Calculated properties

ordered Hf0.5Ti0.5N (#164)
functional: DFT-r2SCAN
remark: doubtful: it includes the strain energy of another functional's geometry
formation energy: -1.66 eV per atom

ordered HfGe0.5Si0.5O4 (#65)
functional: DFT-r2SCAN
electron effective mass: 0.44 electron masses

PtSe2Te2Ti (#156), 2/2 SL
functional: DFT-PBEsol
theoretical band gap: 0.00 eV

schiavinatoite (BNbO4)
functional: SevenNet-0 (machine-learned potential)
volume: 9.2 Å³ per atom
measured: volume 8.81 Å³/atom (diffraction)

BiSbSnTe4, sheet
functional: HSEsol
remark: doubtful: the step to a band edge, which was taken from another method's bands, may not hold here
theoretical smallest direct gap: 1.059 eV

HfLi2Ta (#25)
functional: PET-OMAD-S (machine-learned potential)
formation energy: 0.38 eV per atom

ordered In0.5Ga0.5Se, sheet, bilayer, one layer rotated by 180°, Se directly above Se
functional: PBEsol+D3(BJ)
remark: doubtful
electron affinity: 4.52 eV

S2Zr, sheet, parallel-stacked bilayer, S on top of Zr
functional: PBE+rVV10L
ionization energy: 6.38 eV

ordered Sn0.75Si0.125Ge0.125 (#115), 2/2 SL
functional: DFT-PBEsol
formation energy: 0.07 eV per atom

Cd2ClP (#156)
functional: DFT-PBEsol
highest zone-centre vibration of the computed cell: 294.1 cm⁻¹

O3PbZr (#99)
functional: DFT (LDA)
theoretical band gap: 2.13 eV

C, sheet, two layers, parallel, C over C
functional: rSCAN
remark: doubtful
work function: 4.40 eV